According to GGA-PBEsol, B substituting for N (site 1 of 6) in Hf3Zr4CN6 (P1) (1 in 12) has a density of states within about 0.4 eV of the Fermi level of 0.281 states/eV per atom. At the PBEsol+DMFT level, Hf₂O₈TiV (Pmmm, #47) shows a largest lasting moment of a d shell in the paramagnet of 1.001 μB and a largest instantaneous moment of a d shell of 1.526 μB. At the DFT-LDA level, Al₂As₃Ga₃N₃Sb (P31m, #157) (remark: doubtful: the cells may differ in a second way, such as a distortion that only some of them made, so their differences needn't come from the stated change) shows a calculated band gap of 0.00 eV. At the HSE level, Sn substituting for Bi (4-fold site) in LaPdBi2 (C2/m) (1 in 16) shows a density of states within about 0.4 eV of the Fermi level of 0.413 states/eV per atom. At the GAM level, Cu2ZnSnSeTe3 (Cm) shows a density of states within about 0.2 eV of the Fermi level of 0.065 states/eV per atom. According to TASK, a neutral Nb vacancy (site 1 of 2) in Nb2WSe2Te4 (P3m1) (36-atom cell) has a density of states within about 0.4 eV of the Fermi level of 0.393 states/eV per atom. According to r²SCAN, O incorporated on the S sublattice (O_S) (site 2 of 3) in orthorhombic lanthanum disulfide (1-in-32 replacement) has a calculated widest gap near the Fermi level of 0.913 eV and a calculated gap between filled and empty levels of 0.913 eV. Experiment gives AgBiSr (P63/mmc) a volume of 29.10 Å³/atom (diffraction). According to GGA-PBEsol, AgBiSr (P6₃mc, #186) has a volume of 28.1 Å³/atom. At the DFT-LDA level, the La₄SSbSe₂(110) surface (Imma, #74) (9.1 Å thick layer) shows a density of states within about 0.2 eV of the Fermi level of 0.413 states/eV per atom. According to HISS, Li incorporated on the Ni sublattice (Li_Ni) in delta-Al₃Ni₂ (P-3m1, #164) (1-in-12 replacement) has a density of states within about 0.4 eV of the Fermi level of 0.212 states/eV per atom. According to r²SCAN, Ac2PH2Br (P-3m1) has a lattice constant a of 4.296 Å and a lattice constant c of 8.460 Å. At the HSE level, P incorporated on the S sublattice (P_S) (next to 2 Hf and 1 Sb) in a sheet of HfS₄Sb (1-in-24 replacement) shows a substitution energy of 2.09 eV.